K3Li2Au intermetallic [P4/nmm, no. 129], no spin
functional: r²SCAN
V/N: 45.8 Å3/atom

copper iodide CuI3 [Cm, no. 8]
functional: r2SCAN+rVV10
V/N: 33.7 Å3/atom

actinium gallium oxide AcGaO3 [R-3c, no. 167]
functional: r²SCAN
V/N: 12.3 Å3/atom

rhombohedral GaF3
functional: r²SCAN
V/N: 11.5 Å3/atom
experimental value: volume 11.77 Å³/atom (293 K, diffraction)

Co2NiBe2B [P-3m1]
functional: r²SCAN
V/N: 8.1 Å3/atom

strontium nickel zinc germanide Sr6Ni2ZnGe [Pmm2, no. 25]
functional: r²SCAN
V/N: 36.5 Å3/atom

yttrium chloride YCl3 [P6_3/mcm, no. 193]
functional: vdW-DF-cx
V/N: 32.1 Å3/atom
experimental value: YCl3 (C2/m): volume 31.05 Å³/atom (diffraction)

Zr2Te3I [P3m1, no. 156]
functional: rev-vdW-DF2
V/N: 30.8 Å3/atom

ZrNCl [P4/nmm]
functional: r²SCAN
V/N: 17.8 Å3/atom
experimental value: ZrNCl (R-3m): volume 17.29 Å³/atom (diffraction)

RaBe2Cl6 [P1]
functional: r2SCAN+rVV10
V/N: 23.0 Å3/atom

perovskite YGaO3 [Pnma]
functional: r²SCAN
V/N: 11.0 Å3/atom

potassium vanadium tungsten oxide KVW3O12 [P1, no. 1], no spin
functional: r²SCAN
V/N: 15.6 Å3/atom